Calculated properties

* Al3Ni5RuTe [P4/nmm]: HSE calculated energy band gap 0.00 eV
* AlIr [P213]: HSE calculated energy band gap 0.26 eV
* MgSnN2 [I41/amd]: HSE calculated energy band gap 2.89 eV [observed: MgSnN2 (alloy, Fm-3m): band gap 2.3 eV]
* Hf5Ge4 [P41212]: r²SCAN calculated energy band gap 0.00 eV
* Ce2GdRb8S12Ta [C2]: HSE calculated energy band gap 2.02 eV
* HgO6TeTi [P312]: r²SCAN calculated energy band gap 1.72 eV
* Sc3In(AsO4)4 [P-4m2]: r²SCAN calculated energy band gap 4.12 eV
* NaZnP [P63/mmc]: HSE calculated energy band gap 1.96 eV
* Cu12K3RbSe8 [P-3m1]: DD-r2SCANH with spin-orbit coupling calculated energy band gap 2.50 eV
* Ce3ZrO8 [Pm-3m]: HSE calculated energy band gap 3.55 eV
* Al12C12HfZr2 [P-3m1]: HSE calculated energy band gap 0.00 eV
* Na2O3V [Cmc21]: HSE calculated energy band gap 2.91 eV
* AlAs2Ca3NaSe2 [P21/c]: r2SCAN+rVV10 calculated energy band gap 1.88 eV
* Al7Ga2 [P4/mmm]: r²SCAN calculated energy band gap 0.00 eV
* CaSnTe2 [Cmcm]: HSE calculated energy band gap 0.59 eV
* Cs7K2Ag3As2I6 [R-3m]: HSE calculated energy band gap 2.12 eV